First-principles data

When chalcopyrite CuAlS2 is calculated with DFT-PBEsol, the theoretical density is 3.551 g cm⁻³, the average distance from each atom to its closest neighbor is 2.270 Å, the length of lattice vector a is 5.258 Å, the unit cell dimension c is 10.46 Å and the average distance from the Al site to its 4 nearest neighbors is 2.266 Å. Experimentally, it has a density of 3.47 g/cm³ (chalcopyrite) and a = 5.323 Å.
When SnMoSe4 (P-3m1) is calculated with PBE+D3(BJ), the theoretical density is 6.655 g cm⁻³, the average distance from each atom to its closest neighbor is 2.645 Å, the length of lattice vector a is 3.510 Å, the unit cell dimension c is 24.82 Å and the average distance from the Sn site to its 6 nearest neighbors is 2.713 Å.
When P2Te3 (P21/c) is calculated with PBE+D3(BJ), the theoretical density is 5.248 g cm⁻³, the average distance from each atom to its closest neighbor is 2.557 Å, the length of lattice vector a is 5.409 Å, the b-axis length is 16.61 Å, the unit cell dimension c is 6.798 Å and the interaxial angle β in the conventional cell is 112.9 °.
We ran DFT-r2SCAN on In2AlN3 (C2/m) and found that its theoretical density is 7.280 g cm⁻³, its average distance from each atom to its closest neighbor is 2.140 Å, its length of lattice vector a is 10.04 Å, its b-axis length is 4.491 Å, its unit cell dimension c is 6.362 Å and its interaxial angle β in the conventional cell is 108.2 °.